crystal, space group, case, theory, remark, result, observed
GeNi2Si, Pmn2_1, -, GGA-PBEsol, -, heat of formation -0.48 eV atom⁻¹, -
TaWS4, P-6m2, "P substituting for S (next to 3 Ta), under +1% of biaxial strain in the (0001) plane, 25% P", PBE+D3(BJ), "doubtful: the average over energy may be far from the value at the Fermi level itself, and can even change the other way", density of states within about 0.4 eV of the Fermi energy 0.411 states/eV per atom, -
C, R-3m, -, optB86b-vdW, -, average volume per atom 9.0 Å³ per atom, "C (Fd-3m): volume 5.67 Å³/atom (293 K, diffraction)"
K2PO3F, Pnma, "neutral K vacancy (7-fold site), 28-atom cell", r²SCAN, -, largest local magnetic moment (spin contribution) 0.096 Bohr magnetons, -